Simulation summary

With PBEsol, we obtain for Mg$_3$Cu$_3$S$_4$Te$_2$ (space group P3m1) (at 4 GPa) an average DOS within approximately ±0.4 eV of the Fermi level of 0.499 states/eV per atom.
Calculations on AlNbO$_4$ (space group P2/c) (+2% biaxial strain in the (100) plane, other dimensions held) with mTASK yield a theoretical VBM–CBM gap of 4.3 eV.
Calculations on Y$_2$PdAg (space group P4/mmm) with PBEsol yield an average DOS within approximately ±0.2 eV of the Fermi level of 0.779 states/eV per atom, a polycrystalline shear modulus in the Voigt-Reuss-Hill approximation of 31.58 GPa, an aggregate Young's modulus Y (VRH) of 84.42 GPa, an elastic constant C$_{11}$ of 128.4 GPa, an elastic constant C$_{12}$ of 64.54 GPa and an elastic constant C$_{13}$ of 68.47 GPa.
Calculations on NbP$_2$ (space group C2/m) (+2.4% uniaxial strain along [010]) with r2SCAN yield an energy relative to the unstrained structure of 6.627 meV atom⁻¹ and a σ$_{uniaxial}$ (tensile > 0) of 5.235 GPa.
With r2SCAN, we obtain for SrScPt$_2$Zn (space group I$\bar{4}$m2) a cell volume per atom of 21 Å³/atom.
Calculations on MgAu$_2$Al (space group P4/mmm) with HSE06 yield a cell volume per atom of 17 Å³/atom.
Calculations on CaRu$_2$GeP (space group I4mm) with HSE06 yield an average DOS within approximately ±0.2 eV of the Fermi level of 0.359 states/eV per atom, a polycrystalline shear modulus in the Voigt-Reuss-Hill approximation of 81.24 GPa, an aggregate Young's modulus Y (VRH) of 199.5 GPa, an elastic constant C$_{11}$ of 279.9 GPa, an elastic constant C$_{12}$ of 85.06 GPa and an elastic constant C$_{13}$ of 64.53 GPa.
With PET-MAD-S 1.6 (machine-learned potential), we obtain for Rb$_2$NaInI$_3$Cl (space group Pm) a Γ-point frequency of the computational cell's topmost phonon branch of 152.1 1/cm.
Calculations on ordered Ga$_{0.8}$Al$_{0.2}$P$_{0.8}$Sb$_{0.2}$ (space group Imm2) (-3% biaxial strain in the (001) plane) with MACE-MPA-0 (machine-learned potential) yield an energy relative to the unstrained structure of 13.98 meV atom⁻¹ and an average in-plane normal stress (+ tensile, − compressive) of -3.331 GPa.
Calculations on PtZn3 (space group P63/mmc) with PET-MAD-S 1.6 (machine-learned potential) yield a polycrystalline shear modulus in the Voigt-Reuss-Hill approximation of 51.15 GPa, an aggregate Young's modulus Y (VRH) of 134.4 GPa, an elastic constant C$_{11}$ of 195.9 GPa, an elastic constant C$_{12}$ of 84.16 GPa, an elastic constant C$_{13}$ of 83.45 GPa and an elastic constant C$_{33}$ of 191.0 GPa.
Calculations on HfPt$_3$S$_3$Se$_5$ (space group Pm) with r2SCAN+D3(BJ) yield a cell volume per atom of 22 Å³/atom.
Calculations on MgHg3S4 (space group P3m1) (+6.75% shear strain between [1-100] and [0001]) with HSE06 (remark: without LO-TO splitting) yield a highest phonon wavenumber at q = 0 (without LO–TO splitting) of 347 1/cm.
Calculations on Nb8In (space group Fmmm) with mBEEF yield an average DOS within approximately ±0.2 eV of the Fermi level of 0.956 states/eV per atom.
Calculations on RuAgCu2 (space group Pmm2) with mBEEF yield an average DOS within approximately ±0.2 eV of the Fermi level of 0.505 states/eV per atom and a mean carrier speed at the Fermi energy of 4.414 10⁵ m/s.
Calculations on ordered Zn$_2$Sn$_{0.5}$Si$_{0.5}$O$_4$ (space group I$\bar{4}$) with HLE17 yield a CBM effective mass of 0.36 m_e.
Experimentally, unstrained SnSe2 (P-3m1) has a volume of 25.64 Å³/atom (diffraction). With r2SCAN+rVV10, we obtain for 1T-SnSe$_2$ (+1.5% uniaxial strain along [11-20]) a cell volume per atom of 26 Å³/atom.
Calculations on Zn2BiS (space group R-3m) with LDA yield a theoretical VBM–CBM gap of 0.0 eV.
With r2SCAN, we obtain for CsCa$_2$TaO$_5$ (space group Immm) an ε$_s$ of 25.
With r2SCAN, we obtain for Ba2LuSbO6 (space group Fm-3m) a heat of formation of -3.0 eV atom⁻¹.
Calculations on ordered Al$_{0.8}$Ga$_{0.2}$N (space group Immm) (-3.6% biaxial strain in the (001) plane) with revPBE0+SOC yield a theoretical VBM–CBM gap of 5.3 eV.
Calculations on HfZrPd2 (space group Pmmm) (on the lattice of HfZrAu2) with r2SCAN yield an average DOS within approximately ±0.2 eV of the Fermi level of 1.005 states/eV per atom, a mean carrier speed at the Fermi energy of 4.403 10⁵ m/s and a product of resistivity and electron mean free path, averaged over directions of 7.614 10⁻¹⁶ Ω m².
With PET-OMat-S (machine-learned potential), we obtain for Ga3As2Sb (space group P3m1) a cell volume per atom of 26 Å³/atom.
Calculations on MgCdHgSe$_3$ (space group P$\bar{4}$m2) with r2SCAN yield a cell volume per atom of 28 Å³/atom.
Calculations on V$_2$GaC MAX phase with r2SCAN yield a cell volume per atom of 12 Å³/atom.